Computed values

Formula  Space group  Functional  Result  experiment
half-Heusler MgAgAs  -  HSE06  calculated least direct gap 0.14 eV; density 5.50 g/cm³; energy above competing phases 12 meV/atom  -
Ca₂PdBr₂ (calcium palladium bromide)  P3̄m1  HSE06  calculated least direct gap 1.04 eV  -
NiMn₂O₄ (nickel manganite)  Imma  r²SCAN+rVV10  volume 10.3 Å³/atom  NiMn2O4 (Fd-3m): volume = 10.77 Å³/atom (diffraction)
ScNbO3(TeO3)  P3  HSE06  volume 12.9 Å³/atom  -
Cs2Fe2Zn4As5  I4/mmm  r2SCAN  volume 23.8 Å³/atom  -
CsInTe₃ (cesium indium telluride)  P2₁/c  r²SCAN+rVV10  density 5.01 g/cm³; energy above competing phases 30 meV/atom; cohesive energy 2.89 eV/atom  -
NpOsPd intermetallic  P3m1  PBE  formation energy -0.10 eV/atom  -
Li3Co4O8  R-3m  r²SCAN+U  formation energy -1.54 eV/atom  -
CaGdAu₂Ge₂ (calcium gadolinium gold germanide)  P3m1  r2SCAN  calculated band gap 0.00 eV  -
CuMn2Cr2O8  Imm2  r2SCAN  volume 10.6 Å³/atom  -
AcTiO₃ (actinium titanium oxide)  R3̄m  r²SCAN+U  volume 13.0 Å³/atom  -
CrAsO4  P21/c  PBE+U  largest atomic moment 2.41 μB; magnetisation 0.00 T; lead of parallel spins over the best other order -11 meV per magnetic atom  -
ordered Rb₀.₅K₀.₅CuF₃  P4/m  r2SCAN  density 4.43 g/cm³; energy above competing phases 0 meV/atom; cohesive energy 3.85 eV/atom  -
B2 cesium iodide  -  r²SCAN+rVV10  density 4.62 g/cm³; energy above competing phases -305 meV/atom; cohesive energy 2.92 eV/atom  density = 4.53 g/cm³, cohesive energy = 126.5 kcal/mol
MnVS₂ (manganese vanadium sulfide)  P6₃mc  r2SCAN  magnetic moment 0.00 μB/atom  -
Zr2Pd2In  P42/mnm  PBE  density 8.66 g/cm³; energy above competing phases -63 meV/atom; cohesive energy 5.10 eV/atom; states at Fermi level 0.67 per eV per atom  -
LiLaSnP₂ (lithium lanthanum tin phosphide)  R3̄m  r2SCAN  volume 23.7 Å³/atom  -
Mn₂O₃F  Amm2  r²SCAN+rVV10  calculated least direct gap 0.68 eV  -
Ca3MgSe4  I4/mmm  HSE06  volume 24.9 Å³/atom  -
hexagonal Rb₃Bi  -  r²SCAN+rVV10  density 3.84 g/cm³; energy above competing phases -96 meV/atom; cohesive energy 1.74 eV/atom  Rb3Bi (cubic, Fm-3m): density = 4.27 g/cm³ (X-ray density)
AlP₃O₉ (aluminum metaphosphate)  Pnma  DD-r²SCANH  calculated band gap 11.30 eV  -
AgCrP₂Se₆  P3̄1c  r²SCAN+rVV10  density 4.95 g/cm³; energy above competing phases -40 meV/atom; cohesive energy 3.37 eV/atom  -
Cs₂CrBr₄ (cesium chromium bromide)  Cmce  PBE  largest atomic moment 3.53 μB; magnetisation 0.17 T; lead of parallel spins over the best other order 0.0 meV per magnetic atom  -
D4 silver antimony telluride  -  r2SCAN  shear modulus 21 GPa; Young's modulus 55 GPa  -